Calculated properties

DFT-PBE predicts that ordered Zr₀.₅Ti₀.₅N (P4/mmm) has an enthalpy of formation of -1.68 eV/atom.
PBE+rVV10L predicts that AsP (C2) has a calculated energy band gap of 0.00 eV. When P0.5As0.5 (alloy, Cmce) is measured, the band gap is 0.26 eV (absorption edge from polarised infrared reflection).